Crystal & Symmetry & Case & Functional & Remark & Volume [Å³ per atom] & experiment \\
\hline
Sr2HfZrO6 & P4/mmm, No. 123 & at 6 GPa & GGA-PBEsol & - & 14 & - \\
fluorite-type PtGa2 & Fm-3m & - & r2SCAN meta-GGA & - & 17 & volume = 17.21 Å³/atom (diffraction) \\
HfSn3S6Se2 & Cm, No. 8 & - & GGA-PBEsol & - & 24 & - \\
MnO & R-3m, No. 166 & -3% biaxial strain in the (0001) plane & rigid-ion Morse (force field) & - & 11 & unstrained MnO (Fm-3m): volume = 10.98 Å³/atom (diffraction) \\
Nb2CrMnP2 & Pmn21, No. 31 & - & SevenNet-l3i5 (machine-learned potential) & - & 13 & - \\
Re3B & Cmcm, No. 63 & - & r2SCAN meta-GGA & - & 12 & volume = 12.21 Å³/atom (diffraction) \\
PbNbO3 & Pm-3m & -2.4% biaxial strain in the (001) plane & PET-OMAD-S (machine-learned potential) & - & 13 & - \\
ordered LiBr0.75Cl0.25 & Pm-3m, No. 221 & - & GGA-PBE & - & 20 & - \\
InGaAsBi & Pmm2, No. 25 & - & GGA-PBE & - & 31 & - \\
FeSi-type RuSi & - & - & r2SCAN meta-GGA & - & 13 & - \\
Y2TaNbO8 & P2, No. 3 & at 4 GPa & r2SCAN meta-GGA & - & 12 & - \\
Ge3STe2 & I4/mmm, No. 139 & - & GGA-PBE & - & 25 & - \\
ZrSSe & P3m1, No. 156 & - & PBE+D3(BJ) & - & 23 & - \\
wurtzite CdS & - & - & r2SCAN+D3(BJ) & - & 25 & volume = 25.12 Å³/atom (diffraction) \\
AgSbSe2 & P4/mmm, No. 123 & - & RPBE & - & 25 & - \\
FeSi & P6/mmm, No. 191 & - & GGA-PBEsol & - & 13 & - \\
Ba2SrZr2Nb2O12 & R-3m, No. 166 & - & GGA-PBEsol & - & 14 & - \\
zinc-blende ZnS & F-43m, No. 216 & - & GGA-PBE & - & 20 & volume = 19.09 Å³/atom (diffraction) \\
InS & C2/m, No. 12 & +2% biaxial strain in the (010) plane & CHGNet 0.3.0+D3(BJ) (machine-learned potential) & doubtful: it relaxed to a cell whose proportions differ from the given one's by over 8% & 24 & unstrained InS (Pnnm): volume = 23.29 Å³/atom (diffraction) \\
LaScBiAlO6 & R3, No. 146 & -3.6% uniaxial strain along [1-100] & PET-OMAD-S (machine-learned potential) & - & 13 & - \\
rhombohedral Sb & - & +2.25% biaxial strain in the (0001) plane & r2SCAN meta-GGA & - & 32 & unstrained Sb (R-3m): volume = 30.21 Å³/atom (299 K, diffraction) \\
Ba3ZrTi2O9 & P4mm, No. 99 & - & GGA-PBEsol & - & 13 & - \\
ordered Ge0.5Si0.5C & R3m, No. 160 & - & GGA-PBE & - & 12 & - \\
ordered Zn3P0.5As1.5 & R-3m, No. 166 & - & PET-OMAD-S (machine-learned potential) & - & 19 & - \\
ordered PbSn0.5Ge0.5 & P-4m2, No. 115 & -2% uniaxial strain along [110] & GGA-PBEsol & - & 35 & - \\
W2NbGeSi5 & I4mm & - & GGA-PBEsol & - & 14 & - \\
h-BN & P63/mmc & started as P63/mmc & rev-vdW-DF2 & - & 9 & volume = 9.04 Å³/atom (diffraction) \\
ScInO3 & R32, No. 155 & +1% biaxial strain in the (0001) plane & GGA-PBE & - & 13 & - \\
Ba2NbTiO6 & P4/mmm, No. 123 & -2% biaxial strain in the (110) plane & PET-OMAD-S (machine-learned potential) & - & 13 & - \\
Co5Rh & Pmm2, No. 25 & - & MACE-MPA-0 (machine-learned potential) & - & 12 & - \\
TiMoS4 & P2/m & - & GFN1-xTB (tight binding) & doubtful: it relaxed to a cell whose proportions differ from the given one's by over 8% & 18 & - \\
CrZn2Te3 & Imm2, No. 44 & at 3 GPa & GGA-PBE & - & 28 & - \\